Within r2SCAN, the (213̄0) intermetallic Zr₂MnFe₃ surface in P6₃/mmc, no. 194 is found to have an electron work function of 3.72 eV. gallium fluoride (GaF₃) in C2/m, no. 12 was studied in r2SCAN, where its mean atomic volume equals 13.0 Å³/atom. In experiments on GaF3 (R-3c), the volume is 11.77 Å³/atom (293 K, diffraction).